Calculated properties

compound & symmetry & system & method & remark & result & experiment \\
\hline
caesium calcium bromide & Cmcm, orthorhombic & - & DSH & doubtful: the step to a band edge, which was taken from another method's bands, may not hold here & computed maximum bandgap in the neighbourhood of the Fermi energy 7.218 eV; computed ε(lowest unoccupied) − ε(highest occupied) 7.218 eV & - \\
tetragonal LaVO4 & I41/amd & Ga substituting for V, 1 in 6 & DD-RSH-CAM & - & computed maximum bandgap in the neighbourhood of the Fermi energy 2.934 eV; computed ε(lowest unoccupied) − ε(highest occupied) 0.000 eV; cell spin magnetic moment 2 μB; maximum local spin moment 0.486 μB & LaVO4 (P21/c): optical gap = 3.4 eV (roughly, from a Tauc plot that assumes an indirect gap, at room temperature, by diffuse reflectance, on a polycrystal) \\
B8 magnesium telluride & - & - & HSE06 & - & computed maximum bandgap in the neighbourhood of the Fermi energy 1.461 eV; computed ε(lowest unoccupied) − ε(highest occupied) 1.461 eV & MgTe (phase not stated): band gap = 3.49 eV \\
sinoite (disilicon dinitride oxide) & - & Se$_{O}$, site fraction 1/12 & r2SCAN & doubtful: the cell isn't fully relaxed & computed maximum bandgap in the neighbourhood of the Fermi energy 5.150 eV; computed ε(lowest unoccupied) − ε(highest occupied) 5.150 eV & - \\